Simulation summary

monoclinic Sn₂Sb₂Se₅ (Cm, no. 8) | DFT-PBE | calculated E_g: 0.00 eV
trigonal MgZnO₂ (P3m1, no. 156), Mg_Zn⁰, 36-atom supercell, referenced to the pure elements | DFT-PBE | ΔE_f: -2.44 eV
CuBiOTe (P4/nmm), neutral O vacancy, 32-atom cell | DFT-PBEsol | average outward breathing displacement of the defect's nearest neighbours: -0.027 Å | largest displacement of a host atom: 0.155 Å
Co3Ga (P63/mmc) | DFT-PBEsol | net magnetic moment μ: 0.95 μB per atom
alpha-stannous selenide, atomically thin sheet, 3-layer slab | HSEsol | ionization energy: 4.74 eV [lab value: SnSe (orthorhombic (GeS-type, Pnma)): ionisation energy 4.92 eV ((100) face, XPS secondary cut-off)]
orthorhombic TaW₃ (Cmmm, no. 65), (010)-oriented surface, t_film = 6.8 Å | vdW-DF-C09 | work function: 4.70 eV
rhombohedral Sc₂GaAlO₆ (R3, no. 146), Zr_Sc (site 2 of 2), substituted fraction x = 1/8 | DFT-PBE | a: 5.192 Å | c: 13.77 Å | average bond length at the dopant site (6 nearest neighbors): 2.134 Å | atomic volume change ΔΩ/Ω_0: 1.900 %
NbVO5 (Cm), (010) surface, 5.5 Å film | DFT-r2SCAN | electron affinity (EA): 4.72 eV
BaMg₂N₂, (110) surface slab, film thickness ~11 Å, plane indexed on the ordered lattice | DFT-PBE | a: 5.687 Å | b-axis length: 6.314 Å | average nearest-neighbor distance ⟨d_NN⟩: 2.180 Å | geometric thickness (center to center of the outermost atoms): 9.414 Å
hexagonal close-packed osmium, ε_biaxial = +1.5%, strain plane (0001) | WC | D(E) averaged from about 0.4 eV below to about 0.4 eV above E_F: 0.608 states/eV per atom
tetragonal NaSr₂LaTi₄O₁₂ (P4̄2m, no. 111), Ti_Sr⁰ (20-fold site), 40-atom supercell, referenced to the pure elements | DFT-PBEsol (remark: doubtful: it includes the strain energy of another functional's geometry) | ΔE_f: 3.62 eV
orthorhombic PdSeS (Pca2₁, no. 29), (010)-oriented surface, t_film = 11.7 Å | DFT-r2SCAN | electron affinity (EA): 4.44 eV
orthorhombic In₃Ga₃PAs₅ (Pmm2, no. 25), Si_In (next to 2 As and 2 P), substituted fraction x = 1/6 | DFT-PBEsol | calculated E_LUMO − E_HOMO: 0.000 eV
orthorhombic hafnium zirconate (Pmmn, no. 59), (100)-oriented surface, t_film = 5.4 Å | DFT-PBEsol | ionization energy: 4.69 eV
monoclinic Ni₃Al₄ (C2/m, no. 12), (001)-oriented surface, t_film = 13.6 Å | DFT-PBEsol | work function: 4.46 eV
In2GaP3 (I-4m2), Cd substituting for Ga, under -1% of biaxial strain in the (001) plane (on the ordered crystal's own axes), 1 in 5 | PET-OMat-S (machine-learned potential) | substitution energy E_sub: 0.94 eV